DFT results

cubic vanadium nitride, at a pressure of 4 GPa; PBEsol; volume: 8 Å³/atom; vs measured: VN (Fm-3m) at ambient pressure: volume 8.77 Å³/atom (diffraction)
ordered CuGaS0.5Te1.5 [Pc], ordered, space group P1, 42% unlike pairs; PBEsol; volume: 25 Å³/atom
Cd2MgSe2Te [P3m1]; PBEsol; volume: 30 Å³/atom
elpasolite cesium sodium scandium chloride, biaxial ε∥ = -2%, (001) plane; HSE06; volume: 29 Å³/atom
full-Heusler ZrCo2Ga [Fm-3m], biaxial ε∥ = -2%, (001) plane; LDA (remark: doubtful); volume: 13 Å³/atom
UNi2Sn [Fm-3m]; CHGNet 0.3.0 (machine-learned potential); volume: 17 Å³/atom; vs measured: volume 17.05 Å³/atom (diffraction)
double perovskite Sr2AlTaO6 [Fm-3m], +1% uniaxial strain along [110]; r2SCAN; volume: 12 Å³/atom
chalcopyrite silver gallium sulfide; HSE06; volume: 22 Å³/atom; vs measured: volume 21.30 Å³/atom (diffraction)
Cs2AgSbCl6 double perovskite [Fm-3m]; SevenNet-0 (machine-learned potential); volume: 32 Å³/atom; vs measured: volume 30.32 Å³/atom (213 K, diffraction)
Mg-Hf-Ga compound Mg2HfGa [P4/mmm]; SCAN+rVV10; volume: 19 Å³/atom
lanthanum ruthenium iron silicide (LaRuFeSi2) [I-4m2]; PET-OMat-S (machine-learned potential); volume: 17 Å³/atom
barium niobium oxide (Ba4Nb2O9) [P63/m]; HSE06; volume: 18 Å³/atom
ordered Zr0.5Ti0.5N [P2/m]; r2SCAN; volume: 11 Å³/atom
lead zinc sulfide (Pb2Zn5S7) [R3m]; r²SCAN+rVV10; volume: 23 Å³/atom
ordered Y2Si2.5Ge0.5 [C2/m], uniaxial [001] strain of +1%; r2SCAN; volume: 20 Å³/atom
Pt-Ni-Ag compound Pt2NiAg3 [C2/m]; PBEsol; volume: 15 Å³/atom